Computed values

crystal	space group	case	experimental value	functional	remark	result
orthorhombic Ba1 Ge4 La1 Ni2 Ru2	C222	-	-	optB88-vdW	-	density of states N(E) averaged over approximately E_F ± 0.2 eV 0.621 states/eV per atom
SrPdIrGe2	I-4m2	-	-	HSEsol+SOC	-	calculated band gap E_g 0.00 eV
CaO (calcia)	-	shear strain of +3% between the [110] and [001] directions	-	r²SCAN	-	ΔE vs. the undeformed cell 3.069 meV/atom; shear stress σ_s 2.349 GPa
Cd4Zn4S5Se3	P3m1	-	-	r²SCAN	-	crystal density 4.879 g cm⁻³; mean NN distance 2.439 Å; unit cell dimension a 4.031 Å; unit cell dimension c 26.80 Å; Cd-site bond length averaged over the 4 nearest neighbours 2.561 Å
SrLaPS	R3m	-	-	r2SCAN+SOC	-	hole eff. mass (directional harmonic avg.) 0.756 mₑ
Al4AsSb3	P3m1	-	-	r²SCAN	-	volume 27.8 Å3/atom
tetragonal SnSe2 (stannic selenide)	I-42d	-1.5% [110] uniaxial strain	-	r²SCAN	without LO-TO splitting	top zone-centre optical mode 243 cm-1
orthorhombic C1 N4 Si2	Aea2	(001) plane strained biaxially by +1%	-	SevenNet-0+D3(BJ) (machine-learned potential)	-	ΔE vs. the undeformed cell 3.043 meV/atom; average in-plane normal stress (+ tensile, − compressive) 3.677 GPa
Nb2Mo3	R-3m	at 4 GPa	-	r²SCAN	-	unit cell dimension a 4.502 Å; unit cell dimension c 13.87 Å; crystal density 9.695 g cm⁻³; mean NN distance 2.733 Å; minimum first-shell distance around Mo 2.722 Å; longest Mo–X distance (X = first-shell neighbor) 2.794 Å
orthorhombic Mo3 Ta1	Cmcm	-	-	r²SCAN	-	dimensionless electron–phonon coupling λ_el-ph 0.232; electron MFP at 300 K 19.71 nm
lithium niobate-type zinc metagermanate	-	-	-	r²SCAN	-	calculated band gap E_g 2.45 eV
InGaAlN3	P3m1	-1% uniaxial strain along [0001]	-	r²SCAN	-	calculated band gap E_g 1.26 eV
LiS8	P-1	at 6 GPa	-	optB88-vdW	without LO-TO splitting	top zone-centre optical mode 671 cm-1
orthorhombic Na2 S2 Se2 Si1 Zn1	Fmm2	-	-	DFT-LDA	-	volume 23.1 Å3/atom
cubic Ag1 Br1 Cl3 Na3	Pm-3m	-	-	OFR2	-	calculated minimum direct band gap 3.638 eV
triclinic Br1 H1 I1 K1	P1	-	-	GGA-PBEsol	-	direction-averaged optical dielectric constant 2.845; long-wavelength index of refraction (isotropic average) 1.687
tetragonal La1 Ni1 O2	P4/mmm	(001) plane strained biaxially by -0.8%	-	HSE	doubtful	ΔE vs. the undeformed cell 2.330 meV/atom; average in-plane normal stress (+ tensile, − compressive) -3.533 GPa
trigonal As1 Mg2 Sb1 Sr1	P3m1	-	-	GW (G0W0 from HSE06)	-	calculated minimum direct band gap 2.067 eV
rhombohedral Cd1 In2 O6 Zn2	R3m	(11-20) in-plane biaxial strain of +3%, no out-of-plane cell relaxation	-	HSE	-	calculated band gap E_g 1.83 eV
YPdAgGe2	I-4m2	-	-	r²SCAN	-	volume 18.8 Å3/atom
orthorhombic Al2 Mg5 Ti1	C222	-	-	DFT-LDA	doubtful	energy relative to the composition-weighted average of Ti3Al and Mg3Al in their I4/mmm forms 86.95 meV/atom
wolframite indium orthotantalate	-	-	volume 11.98 Å³/atom (diffraction)	AM05	-	volume 12.2 Å3/atom
orthorhombic Li2 Na1 S1 Se8	Imm2	-	-	MACE-MPA-0 (machine-learned potential)	doubtful: it relaxed to a cell whose proportions differ from the given one's by over 8%	formation energy -0.36 eV atom⁻¹
trigonal ordered Si0.4375Ge0.5625	P3m1	[0001] axis strained by +2.4%, remaining dimensions unchanged	-	HISS	-	calculated minimum direct band gap 1.422 eV; ΔE vs. the undeformed cell 7.983 meV/atom; σ_uniaxial (tensile > 0) 4.915 GPa